Computed values

At the r²SCAN+rVV10 level, Sn$_2$KH (11$\bar{2}$0) (space group #156) shows an E$_{surf}$ of 0.64 J m-2.

According to GLLB-SC, CsAlMo2O8 (space group P-3m1) has a calculated difference between the direct and fundamental band gaps (GLLB-SC) of 0.00 eV.

At the DFT (PBE) level, Ru$_4$LaRbAs$_4$ (space group #123) shows a calculated band-gap energy of 0.00 eV.

At the DFT (PBE) level, Pa$_2$NaAs$_3$ (space group #164) shows a volumetric mass density of 7.66 g cm⁻³, an atomisation energy per atom of 4.84 eV/atom and a density of states at the Fermi energy of 1.04 per eV per atom.

At the the learned potential PET-MAD, at its own relaxed structure and not DFT's level, Y$_4$Li$_3$Cs$_3$O$_9$ (space group #156) shows a MLIP-relaxed volume of 15.93 Å³/atom, a ML-potential energy of formation for structures optimised with the same potential of -2.757 eV/atom and a MLIP energy above competing phases (MLIP-relaxed structures) of 66 meV per atom.

At the r2SCAN meta-GGA level, VCo$_2$Si (space group #216) (remark: the magnetic order is undecided) shows a largest atomic magnetic moment of 1.80 Bohr magnetons, a magnetization of 0.42 T and a magnitude of the spin polarisation of the Fermi-level density of states of 34 %.

At the r²SCAN+rVV10 level, CrCdO$_4$ (010) (space group #63) (no spin) shows an E$_{surf}$ of 0.67 J m-2.

According to r2SCAN meta-GGA, CsRbPb2F6 (space group Pmc21) has an atomic volume of 21.4 Å³/atom.

According to r2SCAN meta-GGA, Pt$_3$LiB (10$\bar{1}$0) (space group #189) has an E$_{surf}$ of 1.53 J m-2.

According to RPBE, Pt/Rh/Ru(0001) at −1.3% strain has a d-band center relative to the Fermi level of -2.51 eV, a minimum energy change for swapping with a second-layer atom of 0.58 eV and an OH adsorption energy relative to the scaling line of 0.25 eV.

According to r²SCAN+rVV10, ZrNCl (0001) (space group #166) has an IE (semilocal DFT) of 6.73 eV and a semi-local DFT electron affinity (EA) of 4.68 eV.

At the r2SCAN meta-GGA level, HfPbO$_3$ (space group #161) shows an atomic volume of 14.2 Å³/atom. Experiment gives HfPbO3 (Pbam) a volume of 13.97 Å³/atom (diffraction).

At the r²SCAN+rVV10 level, half-Heusler RhHfSb shows an atomic volume of 20.3 Å³/atom.

According to r²SCAN+rVV10, Cd$_2$PO$_5$H (space group #11) has a calculated direct band gap of 2.93 eV.

According to the study of a defect in HSE06 (on r²SCAN+rVV10's structures), interstitial H in Cs3Ir2Br9 (space group P-3m1) has a donor ionisation energy E$_C$ − E$_D$ calculated with HSE06 of 1.20 eV, a defect acceptor charge transition level (CTL) relative to E$_V$ from the HSE06 hybrid functional of 0.94 eV and a HSE06 energy separation between the deepest defect level and the nearest band edge of 0.88 eV.

According to DFT (PBE), PtLaGe (110) (space group #109) has an E$_{surf}$ of 0.95 J m-2.

At the r²SCAN+rVV10 level, ThBiI$_7$ (space group #12) shows an E$_{form}$ of -0.97 eV/atom.

At the r²SCAN+rVV10 level, VRh$_5$Te$_2$S$_2$ (space group #99) shows a largest atomic magnetic moment of 1.87 Bohr magnetons, a magnetization of 0.00 T, a magnitude of the spin polarisation of the Fermi-level density of states of 0.0 % and a ferromagnetic stabilization energy relative to the lowest competing magnetic order of -56 meV per magnetic atom.

At the DFT code (LDA) level, NC on the Si face of 3C-SiC(111) at −3% strain shows an E$_{graft}$ of -0.324 eV per site, an IP of 10.2 eV and an electron affinity energy of 9.10 eV.

According to VASP (PBEsol with hybrid band edges), CuInSe$_2$:Zn ([Zn] = 10^17.2 cm⁻³, growth temperature 600 °C, anion share 1, Cu share 0.8) has a log10 of the free hole concentration p in cm⁻³ of 17.07, an acceptor depth of 0.0386 eV and a solute supersaturation Δμ of -0.801 eV.

At the VASP (PBEsol) level, WS$_2$ doped to 10^19 cm⁻³ with niobium and grown at 700 °C with the anion chemical potential a fraction 0.1 of the way from the anion-poor to the anion-rich limit (remark: in holes, at the solubility limit) shows a log₁₀(doping limit/cm⁻³) of 20.09.

According to HSE06, with the vacuum from r²SCAN+rVV10, the (0001) surface of YAuS2 (space group P63/mmc) has an ionisation potential at the HSE06 level of 6.16 eV and a HSE06 electron affinity of 3.57 eV.

According to r²SCAN+rVV10, NpLi$_3$O$_5$ (001) (space group #12) has an IE (semilocal DFT) of 7.58 eV and a semi-local DFT electron affinity (EA) of 6.45 eV.

At the r²SCAN+rVV10 level, Os$_2$CsB$_2$ (space group #139) shows an E$_{form}$ of 0.08 eV/atom.

At the DFT code (PBEsol) level, TiN: the TiN(001) surface with 3 O added, structure b2c7fd shows a total energy change from the initial state of -3.29 eV.

At the r2SCAN meta-GGA level, ZrO2: monoclinic ZrO2 with 2 Al and 1 Cl added, and 2 Zr removed, in charge state −1, structure 89063f shows a total energy change from the initial state of -0.44 eV.

According to r2SCAN meta-GGA, wurtzite ZnO (space group #186) has a calculated band-gap energy of 1.24 eV. Measurements on it find a band gap of 3.37 eV (wurtzite).

At the HSE06+D3 level, CuTlI$_2$ (space group #140) shows a magnetic moment of 0.00 μB per atom.

According to DD-r²SCANH with spin-orbit coupling, chalcopyrite CdSiAs$_2$ (space group #122) has a calculated band-gap energy of 1.73 eV. As measured, it has a band gap of 1.55 eV (chalcopyrite, 298 K, direct).

According to Band-to-band tunnelling model with HSE06 gap and PBE momentum matrix elements, 10 µm of 2H-AlGaN2, doped to 2.9e16 cm⁻³ has a log₁₀ tunnelling current density at breakdown of -12.9 A/cm².

According to HSE06 hybrid DFT, alpha-MgCl$_2$ (space group #166) has a calculated band-gap energy of 6.97 eV. Measurements on it find a band gap of 9.2 eV.

According to r2SCAN meta-GGA, NiTbBC (space group #129) has an E$_{form}$ of -0.61 eV/atom.